{"formula": "L10 NiFe", "sg": "P4/mmm", "xc": "PBEsol", "magnetic moment per atom [μ_B/atom]": 1.65, "experiment": "Fe0.5Ni0.5 (alloy, Fm-3m): saturation moment per atom 1.65 μB (magnetisation)"}
{"formula": "AlRuLa2O6", "sg": "P4/mmm", "case": "at 3 GPa", "xc": "PBE", "magnetic moment per atom [μ_B/atom]": 0.00}
{"formula": "CoKGe3O8", "sg": "C2", "xc": "r2SCAN", "magnetic moment per atom [μ_B/atom]": 0.00}
{"formula": "FeTiLa2O6", "sg": "R-3", "case": "-2% biaxial strain in the (0001) plane", "xc": "PBE", "magnetic moment per atom [μ_B/atom]": 0.40}
{"formula": "MnS", "sg": "R-3m", "case": "+1.6% uniaxial strain along [0001], other dimensions held", "xc": "revPBE+U", "magnetic moment per atom [μ_B/atom]": 0.00}
{"formula": "GaFe2B2", "sg": "Cmmm", "xc": "r2SCAN", "magnetic moment per atom [μ_B/atom]": 0.61}
{"formula": "AlCo", "sg": "Pm-3m", "case": "on the lattice of RuAl", "xc": "PBE", "remark": "doubtful", "magnetic moment per atom [μ_B/atom]": 0.02}
{"formula": "RuCePO", "sg": "P4/nmm", "case": "at 10 GPa", "xc": "PBE", "remark": "doubtful: the run may have ended in a false, metastable or unconverged electronic or spin state", "magnetic moment per atom [μ_B/atom]": 0.00, "experiment": "RuCePO (tetragonal ZrCuSiAs type, P4/nmm) at ambient pressure: saturation moment per atom 0.3 μB (single crystal, in a saturating field, in the basal plane, magnetization)"}